Simulation summary

According to PBEsol, wurtzite InP has a calculated energy gap of 0.63 eV. As measured, InP (P63mc) has a band gap of 1.42 eV (nanostructure, 300 K, photoluminescence).

According to LDA, MoSeTe (P6̄m2) has a calculated energy gap of 0.57 eV.

At the HSE03 level, BePbAs2 (R3m) shows a calculated energy gap of 0.00 eV.

At the PBE+D3 level, AlAu₂In₃Sb₆ (C222) (fixed In₃Ga₂AlSb₆ cell) shows a calculated energy gap of 0.00 eV.

At the GW (G0W0@PBE) level, CaF2 (Fm-3m) shows a calculated energy gap of 10.64 eV. Experiment gives it a band gap of 12.0 eV (fluorite).

According to revPBE, GeSiO4 (Cc) has a calculated energy gap of 4.06 eV.

According to LDA, a two-dimensional crystal of SnS has a calculated energy gap of 1.17 eV.

At the PBE level, WF₃ (R3̄c) shows a calculated energy gap of 0.00 eV.

At the LDA level, Ga₃InTeSe₃ (P3m1) (biaxially strained by +3% in the (0001) plane, cell otherwise fixed) (remark: doubtful: the gap is so narrow that the bands may be crossed or inverted) shows a calculated energy gap of 0.06 eV.

According to HSE06@PBE, In₂AsP (P3m1) ((0001) in-plane biaxial strain of -1%) has a calculated energy gap of 0.70 eV.

At the GW (G0W0@PBE) level, SnTiCa₂O₆ (Pmm2) shows a calculated energy gap of 4.33 eV.

At the HSEsol level, HgCuAgI₄ (P222) shows a calculated energy gap of 1.58 eV.

According to HSE06@PBE, Al₂Ga₆TeSe₇ (P3m1) ((101̄0) in-plane biaxial strain of -1%) has a calculated energy gap of 1.03 eV.

According to r2SCAN+rVV10, WMoS₄ (P6̄m2) has a calculated energy gap of 0.90 eV. In the lab, WMoS4 (alloy, P63/mmc) shows a band gap of 1.4 eV (photoluminescence at ambient conditions).

At the HSE06 level, Zr₂Br₃Cl₅ (P1) ((001) in-plane biaxial strain of -2%) shows a calculated energy gap of 4.21 eV.

At the r2SCAN+D3(BJ) level, BiSbBr (Cm) (fixed BiSbCl cell) (remark: doubtful: the gap is so narrow that the bands may be crossed or inverted) shows a calculated energy gap of 0.13 eV.

At the HSE06@PBE level, Zn₃Mg₂O₅ (Imm2) shows a calculated energy gap of 3.22 eV. In experiments on Zn0.6Mg0.4O (alloy, wurtzite, P63mc), the optical gap is 4.35 eV (film, 298 K, direct-gap plot, excitonic edge, barrier layer, optical transmittance).

According to HSE06@PBE, AlIn₃P₄ (Amm2) has a calculated energy gap of 1.63 eV. In the lab, AlIn3P4 (alloy, P63mc) shows a band gap of 2.05 eV (nanostructure, 300 K, cathodoluminescence).

At the r2SCAN+rVV10 level, ZnSnO3 (R3m) (+2.4% biaxial strain in the (0001) plane) shows a calculated energy gap of 0.48 eV. In experiments on unstrained ZnSnO3 (R-3), the optical gap is 3.7 eV (at an unstated temperature, by optical absorption).

According to LDA, beta-GaLiO₂ has a calculated energy gap of 3.34 eV. In the lab, GaLiO2 (Pna21) shows a band gap of 5.2 eV.

At the HSE06@PBE level, AlGa₂AsSb₂ (Imm2) (strained +4.5% in shear between [001] and [100]) shows a calculated energy gap of 0.00 eV.

At the HSE06@PBE level, Ge₂Ga₂O₅ (P3̄m1) (at 1.5 GPa) shows a calculated energy gap of 1.42 eV.

At the HSE06 level, AlGa₂ScO₆ (P6̄m2) shows a calculated energy gap of 4.35 eV.

According to PBE, NaInS (P4/mmm) has a calculated energy gap of 0.00 eV.

According to LDA, Ga₈PdNa (C2/m) has a calculated energy gap of 0.00 eV.

According to PBE, Mn₄SiGe₃ (R3) has a calculated energy gap of 0.00 eV.

At the rSCAN level, Zn₂ScSe₃F (P6̄m2) (at 2 GPa) shows a calculated energy gap of 1.35 eV.

At the HSE06@PBE level, WO₃ (P4/nmm) ((001) in-plane biaxial strain of -1.6%) shows a calculated energy gap of 2.25 eV. Experiment gives unstrained WO3 (P21/c) a band gap of 2.6 eV.

At the r2SCAN+rVV10 level, AlPd₃Ti₂Br₂ (I4̄m2) (fixed Ti₂Pd₃AlI₂ cell) shows a calculated energy gap of 0.00 eV.

At the mBJ level, Cd₈Se₃Te₅ (Pm) (-1.2% uniaxial deformation along [010]) shows a calculated energy gap of 1.38 eV.

According to PBE+D3(BJ), Rb₅PH₂ (P4/mmm) has a calculated energy gap of 0.43 eV.

At the PBE level, ZnBeS₂ (I4̄2d) (remark: doubtful) shows a calculated energy gap of 3.22 eV.